rhombohedral BiScO₃ (bismuth scandate) (No. 161), external pressure of 5 GPa
functional: PBEsol
average volume per atom: 12.9 Å^3/atom
expt.: BiScO3 (C2) at ambient pressure: volume 13.73 Å³/atom (diffraction)